Calculated properties

| formula | space group | system | measured | functional | remark | result |
|---|---|---|---|---|---|---|
| Ge9 Si5 | No. 160 | (0001) in-plane biaxial strain of +0.8% | - | GFN1-xTB (tight binding) | - | volume per atom 24 Å3/atom |
| VS2 | - | sheet, +3% uniaxial strain in its plane, at right angles to a shortest lattice vector, other dimensions held | - | LDA | - | magnetic moment 0.2 μ_B/atom |
| ordered Ge$_{0.25}$Si$_{0.75}$ | No. 160 | (0001) plane strained biaxially by +4.5%, remaining dimensions unchanged | Ge0.25Si0.75 (diamond-type random alloy, Fd-3m): highest zone-centre phonon 502 cm⁻¹ (film, 300 K, Raman scattering) | GFN1-xTB (tight binding) | without LO-TO splitting | highest phonon wavenumber at q = 0 (without LO–TO splitting) 360 cm^-1 |
| Nb1 O6 Sr2 Ti1 | No. 123 | - | - | SevenNet-l3i5 (machine-learned potential) | - | volume per atom 13 Å3/atom |
| Ge1 Mn1 Ni1 Pt1 | No. 216 | - | - | PBEsol | - | lowest optical phonon frequency at Γ (imaginary shown as negative) 68.44 cm^-1 |
| Co1 Na1 O2 | No. 59 | under uniaxial strain of +2% in the [001] direction, other dimensions fixed | - | MACE-MPA-0+D3(BJ) (machine-learned potential) | - | energy difference ΔE with respect to the unstrained lattice 2.155 meV per atom; uniaxial stress (tension positive) 3.200 GPa |
| Al1 Ga2 N3 | No. 36 | - | - | LDA | - | hole eff. mass (directional harmonic avg.) 0.541 m₀ |
| Si4 Ti3 V1 | No. 47 | - | - | MACE-MPA-0 (machine-learned potential) | - | bulk elastic modulus 138 GPa |
| Ge4 Pb1 Se3 Te2 | No. 160 | (0001) in-plane biaxial strain of +2.4% | - | optB88-vdW | - | theoretical VBM–CBM gap 0.8 eV |
| NiCo2Al3 | P-3m1 | - | - | PBE | - | magnetic moment 0.2 μ_B/atom |
| LaFeS3 | Pm-3m | - | - | revPBE | - | DOS near E$_F$ (about ±0.2 eV) 0.743 states/eV per atom; spin polarization around the Fermi energy -69.14 %; maximum spin magnetic moment on a single atom 2.481 μB |
| Pt6CuAl | P4/mmm | - | - | r2SCAN | - | DOS near E$_F$ (about ±0.2 eV) 0.860 states/eV per atom |